Simulation summary

rev-vdW-DF2 run on SnC2O4 (C2/c), -0.5% (001) biaxial strain finished: volume = 13.4 Å^3/atom
r2SCAN+D3(BJ) run on C4H12F4O2Se2Sn2 (P-1), at 4 gigapascals finished: volume = 9.8 Å^3/atom
PET-OMAD-S (machine-learned potential) run on CsCl-type RhIn (Pm-3m), -1.5% biaxial strain in the (001) plane finished: volume = 16.3 Å^3/atom; vs lab value: unstrained RhIn (Pm-3m): volume 16.32 Å³/atom (diffraction)
r2SCAN+D4 run on α-CF4 (C2/c), at 1 gigapascals finished: volume = 11.4 Å^3/atom; vs lab value: CF4 (C2/c) at ambient pressure: volume 13.32 Å³/atom (diffraction)
r2SCAN run on CoPdNi4 (C2/m) finished: volume = 11.4 Å^3/atom
PBEsol run on SrBaNb2O6 (P4/mmm) finished: volume = 13.2 Å^3/atom
PET-OMat-S+D3(BJ) (machine-learned potential) run on C8H12N4 (P-1), ε_[001] = -2.4%, uniaxial finished: volume = 9.3 Å^3/atom; vs lab value: unstrained C8H12N4 (P-1): volume 9.86 Å³/atom (183 K, diffraction)
PBEsol run on Ru4Cu3Ag2 (Imm2) finished: volume = 13.4 Å^3/atom
PBEsol+D3 run on SbS (P-3m1), +0.5% (0001) biaxial strain (remark: doubtful: it relaxed to a cell whose proportions differ from the given one's by over 8%) finished: volume = 24.0 Å^3/atom
PET-OMat-S (machine-learned potential) run on Mg3MnO4 (Pmmm), +0.8% (010) biaxial strain finished: volume = 10.2 Å^3/atom
PBEsol run on Fe4Pd4Pt5 (I4/m) finished: volume = 14.0 Å^3/atom
SevenNet-l3i5 (machine-learned potential) run on Mg3Zn4Te7 (Cm) finished: volume = 31.7 Å^3/atom
PBEsol run on La2PtLi (Pmc21) finished: volume = 25.3 Å^3/atom
PBEsol run on Ti4SnC2Se (P-6m2) finished: volume = 13.8 Å^3/atom
SevenNet-0 (machine-learned potential) run on GeSi2 (P-3m1) finished: volume = 21.5 Å^3/atom
r2SCAN run on BaZrPd2Sb2 (P-3m1), +3% biaxial strain in the (0001) plane finished: volume = 25.8 Å^3/atom